Calculated properties

Task: estimate the HSE result for monoclinic Ge1 O6 Si1 Zr1 [No. 3].
Answer: calculated band gap 6.1 eV

Task: estimate the HSE06@PBE result for rhombohedral Bi1 Cl12 Cs4 Nb1 [No. 166].
Answer: calculated band gap 1.9 eV

Q: What does vdW-DF-cx give for trigonal ordered MoSe₀.₂₅Te₁.₇₅ [No. 156]?
A: The calculated band gap is 0.4 eV.

Q: What does PBE+D3(BJ) give for orthorhombic Ag1 Cu1 S1 [No. 63]?
A: The calculated band gap is 0.5 eV.
In the lab, Ag1 Cu1 S1 (room-temperature orthorhombic (beta), Cmc21) shows a band gap of 0.9 eV (optical diffuse reflectance).

Q: What does SCAN give for orthorhombic Co1 Pd1 Si2 [No. 26]?
A: The calculated band gap is 0.0 eV.

Q: What does PBE0 give for trigonal Pt1 S4 Sn1 [No. 156] (+0.8% biaxial strain parallel to (0001))?
A: The calculated band gap is 2.0 eV.

Q: What does PBEsol+SOC give for cubic ordered Cd₀.₇₅Zn₀.₂₅S [No. 215] (applied [001]–[110] shear of +4.5%)?
A: The calculated band gap is 1.1 eV.

Q: What does PBE+D3(BJ) give for trigonal Al2 Ga1 N3 [No. 156] (ordered, space group P3m1, 33% unlike pairs)?
A: The calculated band gap is 3.4 eV.
Experiment gives Al2 Ga1 N3 (alloy, P63mc) a band gap of 4.87 eV (film, optical transmittance and reflectance).

Task: estimate the revTPSS result for NbMoN2 [P3m1] (+0.75% shear strain between [1-100] and [0001]).
Answer: calculated band gap 0.0 eV

Task: estimate the GW (G₀W₀@PBE) result for cubic Ge1 Os1 [No. 198] (remark: doubtful: the step to a band edge, which was taken from another method's bands, may not hold here).
Answer: calculated band gap 0.6 eV

Task: estimate the HSE06@PBE result for orthorhombic La4 N2 Se3 [No. 58].
Answer: calculated band gap 2.0 eV

Q: What does HSE06@PBE give for monoclinic Ga2 In1 N3 [No. 8] (-3% biaxial strain parallel to (001))?
A: The calculated band gap is 1.9 eV.

Q: What does GGA-PBE give for MgZn [P-6m2] (-0.75% biaxial strain in the (0001) plane)?
A: The calculated band gap is 0.0 eV.
When unstrained MgZn (oP4 (AuCd type), Pmma) is measured, the band gap is 0 eV (a metal, no gap).

Q: What does HSE give for tetragonal O3 Pb1 Sn1 [No. 99]?
A: The calculated band gap is 2.3 eV.
In experiments on O3 Pb1 Sn1 (Fd-3m), the band gap is 2.8 eV (powder, UV-vis diffuse reflectance).

Q: What does AM05 give for monoclinic C1 Si7 [No. 8]?
A: The calculated band gap is 0.0 eV.

Task: estimate the GGA-PBEsol result for Ba2TiSnO6 [Pmm2] (+1.5% uniaxial strain along [001], other dimensions held).
Answer: calculated band gap 1.6 eV

Task: estimate the HSE result for monoclinic Al1 Ga1 In1 N3 [No. 4].
Answer: calculated band gap 2.9 eV

Q: What does HSE06+D3(BJ) give for vacancy-ordered double perovskite Rb₂PdI₆ (+3% [111] uniaxial strain, lateral dimensions fixed)?
A: The calculated band gap is 0.5 eV.

Task: estimate the r²SCAN result for tetragonal Cu1 La1 O1 Se1 [No. 129].
Answer: calculated band gap 1.9 eV
Measurements on it find a band gap of 2.8 eV (direct).

Q: What does HSE give for tetragonal Fe2 Mg1 O4 [No. 141] (-2.4% [100] uniaxial strain, lateral dimensions fixed)?
A: The calculated band gap is 2.7 eV.

Task: estimate the LDA result for layered perovskite Sr2MoO4 [I4/mmm] (on the lattice of Sr2SnO4).
Answer: calculated band gap 0.0 eV
In experiments on unstrained Sr2MoO4 (I4/mmm), the band gap is 0 eV (a metal, no gap).

Task: estimate the HSE03 result for wurtzite InP.
Answer: calculated band gap 1.2 eV
As measured, InP (P63mc) has a band gap of 1.42 eV (nanostructure, 300 K, photoluminescence).

Task: estimate the GGA-PBE result for HfSi5C6 [P3m1].
Answer: calculated band gap 1.1 eV

Q: What does LDA+SOC give for WRu [Fd-3m]?
A: The calculated band gap is 0.0 eV.
As measured, WRu (phase not stated) has a band gap of 0 eV (a metal, no gap).